Calculated properties

At the DFT-PBEsol level, marcasite FeS2 in Pnnm (biaxial ε∥ = +0.75%, (001) plane) shows a lowest ω_opt(Γ) (< 0 if imaginary) of 207.2 cm-1, a lattice thermal conductivity at 300 K, averaged over x, y and z of 62.67 W/m-K and an average κL at 300 K (isotopically pure) of 68.07 W/m-K. Experimentally, unstrained FeS2 (Pa-3) has a thermal conductivity of 40 W/(m K) (polycrystal, 300 K).
According to DFT (LDA), TiTe2 in Fd-3m has a lowest ω_opt(Γ) (< 0 if imaginary) of 77.90 cm-1.
According to rVV10, trigonal NbTiMoS6 in P3m1 has a lowest ω_opt(Γ) (< 0 if imaginary) of 23.35 cm-1.
At the hybrid DFT (HSE06) level, wurtzite MnTe in P6_3mc (remark: not the ground state) shows a lowest ω_opt(Γ) (< 0 if imaginary) of 36.71 cm-1.
According to PET-MAD-S 1.6 (machine-learned potential), TiWCAs in P63mc has a lowest ω_opt(Γ) (< 0 if imaginary) of 77.48 cm-1.
According to DFT (r2SCAN), AlInN2 in P-4m2 (+3% uniaxial strain along [100], other dimensions held) has a lowest ω_opt(Γ) (< 0 if imaginary) of 209.2 cm-1, an ε∞ (isotropic average) of 5.826 and an isotropically averaged refractive index n(λ → ∞) of 2.414.
At the DFT (r2SCAN) level, Ruddlesden-Popper Sr2TiO4 in I4/mmm (applied [110]–[001] shear of +3.6%) shows a lowest ω_opt(Γ) (< 0 if imaginary) of 117.2 cm-1, an ε∞ (isotropic average) of 4.554 and an isotropically averaged refractive index n(λ → ∞) of 2.134. In the lab, unstrained Sr2TiO4 (I4/mmm) shows an electronic permittivity of 4.5 (powder, infrared reflectivity fit).
At the r2SCAN+D3(BJ) level, trigonal Ca3Ga3Si2TaO14 in P321 shows a lowest ω_opt(Γ) (< 0 if imaginary) of 46.01 cm-1, an ε∞ (isotropic average) of 3.282, an isotropically averaged refractive index n(λ → ∞) of 1.812 and a linear birefringence (e-ray index minus o-ray index) of 0.070.
At the PET-OMat-S (machine-learned potential) level, MnAlSn in Pnma shows a lowest ω_opt(Γ) (< 0 if imaginary) of 85.76 cm-1.
At the hybrid DFT (HSE06) level, rhombohedral WRu3Si4 in R3 shows a lowest ω_opt(Γ) (< 0 if imaginary) of 138.0 cm-1.
According to DFT-PBEsol, tetragonal ordered Ba0.25Sr0.75NiSi in I4mm (+2.25% (100) biaxial strain, out-of-plane dimension fixed) has a lowest ω_opt(Γ) (< 0 if imaginary) of 62.92 cm-1.
At the DFT (r2SCAN) level, Mn2AlB2 MAB phase shows a lowest ω_opt(Γ) (< 0 if imaginary) of 218.9 cm-1.
According to DFT (r2SCAN), Au4Cu3 in I4/mmm has a lowest ω_opt(Γ) (< 0 if imaginary) of 44.75 cm-1.
At the DFT (r2SCAN) level, monoclinic Zn2HgPI3 in Pm (fixed Zn2HgAsI3 cell) shows a lowest ω_opt(Γ) (< 0 if imaginary) of 27.69 cm-1.
At the DFT-PBEsol level, tetragonal TiAuAl2 in P4/mmm shows a lowest ω_opt(Γ) (< 0 if imaginary) of 133.0 cm-1, a ρph(300 K) in the ab plane of 14.34 μΩ·cm, a phonon resistivity ρph parallel to c at T = 300 K of 11.37 μΩ·cm, an EPC constant λ of 0.243 and a 300 K electron mean free path of 10.29 nm.
At the DFT (r2SCAN) level, tetragonal ordered Cd0.4Hg0.4Zn0.2S in I-4m2 (biaxial ε∥ = -1.5%, (001) plane) shows a lowest ω_opt(Γ) (< 0 if imaginary) of 22.50 cm-1.
At the rev-vdW-DF2 level, monoclinic GaBr2I in C2/m shows a lowest ω_opt(Γ) (< 0 if imaginary) of -63.91 cm-1.
At the PET-OMAD-S (machine-learned potential) level, rhombohedral ordered Cd0.4Zn0.6S0.8Te0.2 in R3m shows a lowest ω_opt(Γ) (< 0 if imaginary) of 24.07 cm-1, a lattice thermal conductivity at 300 K, averaged over x, y and z of 1.971 W/m-K, a phonon thermal conductivity κph in the plane normal to c at 300 K of 2.615 W/m-K, a lattice thermal conductivity κL along c at 300 K of 0.683 W/m-K and an average κL at 300 K (isotopically pure) of 2.008 W/m-K.
According to DFT-PBEsol, orthorhombic SnPbGe2 in Pmc2_1 has a lowest ω_opt(Γ) (< 0 if imaginary) of 24.60 cm-1.
According to DFT-PBEsol, orthorhombic GaAl2As3 in Imm2 (at a pressure of 3 GPa) has a lowest ω_opt(Γ) (< 0 if imaginary) of 76.27 cm-1, a lattice thermal conductivity at 300 K, averaged over x, y and z of 40.63 W/m-K and an average κL at 300 K (isotopically pure) of 41.04 W/m-K.
According to vdW-DF2, hexagonal Na3Sr3AsSb2 in P-62m (at a pressure of 3 GPa) has a lowest ω_opt(Γ) (< 0 if imaginary) of 89.45 cm-1.
According to LDA+SOC, hexagonal KIF2 in P6_3/mmc (biaxial ε∥ = +3%, (10-10) plane) has a lowest ω_opt(Γ) (< 0 if imaginary) of -38.82 cm-1.
At the PET-OMat-S (machine-learned potential) level, tetragonal Ta3Si4 in I4/mmm shows a lowest ω_opt(Γ) (< 0 if imaginary) of 93.47 cm-1.
According to PET-OMAD-S (machine-learned potential), tetragonal TiSnTe4 in I-4 has a lowest ω_opt(Γ) (< 0 if imaginary) of 33.43 cm-1.
According to HSE06+D3, cubic H in Pa-3 (at a pressure of 3 GPa) (remark: doubtful: two programs disagree under rVV10) has a lowest ω_opt(Γ) (< 0 if imaginary) of 125.2 cm-1.
At the DFT (LDA) level, tetragonal ZnTl2SnAs4 in I-42m shows a lowest ω_opt(Γ) (< 0 if imaginary) of 40.29 cm-1.
According to DFT (r2SCAN), Zr2VAl3 in R-3m (+1.2% uniaxial strain along [0001]) has a lowest ω_opt(Γ) (< 0 if imaginary) of 142.7 cm-1.
At the PET-MAD-S 1.6 (machine-learned potential) level, hexagonal Y3PdAl5 in P-62m shows a lowest ω_opt(Γ) (< 0 if imaginary) of 112.5 cm-1.
At the PET-MAD-S 1.6 (machine-learned potential) level, Pb2BiSbSe5 in Cm (on the lattice of Sn2BiSbSe5) shows a lowest ω_opt(Γ) (< 0 if imaginary) of -86.17 cm-1.
At the DFT-PBEsol level, wurtzite CdSe in P6_3mc (biaxial ε∥ = -0.8%, (11-20) plane) shows a lowest ω_opt(Γ) (< 0 if imaginary) of 28.73 cm-1, a lattice thermal conductivity at 300 K, averaged over x, y and z of 7.104 W/m-K, a phonon thermal conductivity κph in the plane normal to c at 300 K of 6.890 W/m-K, a lattice thermal conductivity κL along c at 300 K of 7.531 W/m-K and an average κL at 300 K (isotopically pure) of 7.297 W/m-K. Experimentally, CdSe (hexagonal, P63mc) has a thermal conductivity of 6.9 W/(m K) (single crystal, along c, undoped). Experimentally, unstrained CdSe (P63mc) has a thermal conductivity of 9 W/(m K) (295 K). Experimentally, unstrained CdSe (hexagonal, point group 6mm, P63mc) has a thermal conductivity of 6.2 W/(m K) (single crystal, in the basal plane, 293 K).
According to DFT (r2SCAN), orthorhombic Sr2MgSb2 in Cmc2_1 has a lowest ω_opt(Γ) (< 0 if imaginary) of 60.37 cm-1.
According to PET-OMat-S (machine-learned potential), BaMgSb in I4/mmm has a lowest ω_opt(Γ) (< 0 if imaginary) of 43.78 cm-1.